Formula; Symmetry; Case; Method; Result; measured
ZnGeN2 (zinc germanium nitride); P2_1/c; under uniaxial strain of +1% in the [100] direction; DFT-PBE; "lattice parameter along the a axis 5.610 Å; b-axis length 6.432 Å; unit-cell edge length c 5.520 Å; density 5.537 g/cc; mean nearest-neighbour (NN) spacing 1.911 Å; shortest Zn nearest-neighbour distance 2.006 Å"; -
2H-tantalum disulfide; -; -; PBE+D3(BJ); "lattice parameter along the a axis 3.300 Å; unit-cell edge length c 11.74 Å; density 7.351 g/cc; mean nearest-neighbour (NN) spacing 2.467 Å; shortest Ta–X distance (X any atom) 2.467 Å"; a = 3.315, c = 12.06 Å (powder XRD), density = 6.86 g/cm³ (hexagonal)
CoNi2Si6; Immm; -; DFT-PBEsol; "lattice parameter along the a axis 3.782 Å; b-axis length 5.332 Å; unit-cell edge length c 11.34 Å; density 5.007 g/cc; mean nearest-neighbour (NN) spacing 2.301 Å"; -
beta-NiZn; Pm-3m; -; DFT-PBE; "lattice parameter along the a axis 2.891 Å; density 8.528 g/cc; mean nearest-neighbour (NN) spacing 2.504 Å"; a = 2.91 Å (CsCl type)
AsGa2In2P3; R3m; -; DFT-r2SCAN; "lattice parameter along the a axis 4.046 Å; unit-cell edge length c 39.91 Å; density 4.727 g/cc; mean nearest-neighbour (NN) spacing 2.439 Å; shortest In nearest-neighbour distance 2.512 Å; maximum distance from In to its first-shell neighbors 2.617 Å"; -
chalcopyrite zinc silicon arsenide; -; -; DFT-PBEsol; "lattice parameter along the a axis 5.594 Å; unit-cell edge length c 10.93 Å; density 4.725 g/cc; mean nearest-neighbour (NN) spacing 2.387 Å; shortest Zn nearest-neighbour distance 2.438 Å; maximum distance from Zn to its first-shell neighbors 2.438 Å"; a = 5.61, c = 10.88 Å (chalcopyrite, 298 K), density = 4.7 g/cm³ (chalcopyrite)
CdMg2O4Zn; P3m1; +3.6% equibiaxial strain in (11-20); DFT-PBE; "lattice parameter along the a axis 3.433 Å; unit-cell edge length c 11.29 Å; density 4.339 g/cc; mean nearest-neighbour (NN) spacing 2.046 Å; shortest Cd nearest-neighbour distance 2.192 Å; maximum distance from Cd to its first-shell neighbors 2.296 Å"; -
TiSi (titanium monosilicide); Cmmm; +1% equibiaxial strain in (010); DFT-PBEsol; "lattice parameter along the a axis 3.662 Å; b-axis length 4.061 Å; unit-cell edge length c 3.832 Å; density 4.426 g/cc; mean nearest-neighbour (NN) spacing 2.650 Å; shortest Si nearest-neighbour distance 2.650 Å"; unstrained TiSi (Pnma): density = 4.21 g/cm³ (X-ray)
SnGe; F222; -3.6% biaxial strain in the (100) plane; DFT-PBEsol; "lattice parameter along the a axis 3.154 Å; b-axis length 7.343 Å; unit-cell edge length c 22.68 Å; density 7.259 g/cc; mean nearest-neighbour (NN) spacing 2.694 Å; shortest Sn nearest-neighbour distance 2.750 Å"; -
O6Si2Sn; C2; under uniaxial strain of +1% in the [100] direction; DFT (LDA); "lattice parameter along the a axis 9.125 Å; b-axis length 4.755 Å; unit-cell edge length c 5.589 Å; density 3.710 g/cc; mean nearest-neighbour (NN) spacing 1.654 Å; shortest Si nearest-neighbour distance 1.614 Å"; -
Mo2NbW; Cmm2; -; DFT-PBE; "lattice parameter along the a axis 3.192 Å; b-axis length 4.529 Å; unit-cell edge length c 9.063 Å; density 11.88 g/cc; mean nearest-neighbour (NN) spacing 2.734 Å; shortest Nb nearest-neighbour distance 2.770 Å"; -
Ge2Si5Sn3; Cm; +2% equibiaxial strain in (001); DFT-PBEsol; "lattice parameter along the a axis 21.84 Å; b-axis length 4.160 Å; unit-cell edge length c 5.669 Å; density 4.297 g/cc; mean nearest-neighbour (NN) spacing 2.468 Å; shortest Sn nearest-neighbour distance 2.575 Å"; -
Ge (germanium); Pm-3m; under 10 GPa pressure; DFT-PBE; "lattice parameter along the a axis 2.609 Å; density 6.795 g/cc; mean nearest-neighbour (NN) spacing 2.609 Å; mean Ge-site bond distance (CN = 6) 2.609 Å"; Ge (Fd-3m) at ambient pressure: density = 5.33 g/cm³ (300 K)
double perovskite Ca2GdO6Ta; -; -; PBE+U; "lattice parameter along the a axis 5.651 Å; b-axis length 5.899 Å; unit-cell edge length c 9.931 Å; lattice angle β of the conventional cell 124.6 degrees"; -
In2AlAs2Sb; P3m1; at 4 GPa; DFT-PBEsol; "lattice parameter along the a axis 4.217 Å; unit-cell edge length c 10.38 Å; density 5.489 g/cc; mean nearest-neighbour (NN) spacing 2.533 Å; shortest In nearest-neighbour distance 2.584 Å; maximum distance from In to its first-shell neighbors 2.741 Å"; -
ClCsO3; R3m; -1.5% equibiaxial strain in (11-20); DFT-PBE; "lattice parameter along the a axis 6.428 Å; unit-cell edge length c 8.750 Å; density 3.399 g/cc; mean nearest-neighbour (NN) spacing 1.858 Å; shortest Cl nearest-neighbour distance 1.510 Å; maximum distance from Cl to its first-shell neighbors 1.510 Å"; unstrained ClCsO3 (R3m): a = 6.424, c = 8.254 Å (298 K, X-ray diffraction), density = 3.57 g/cm³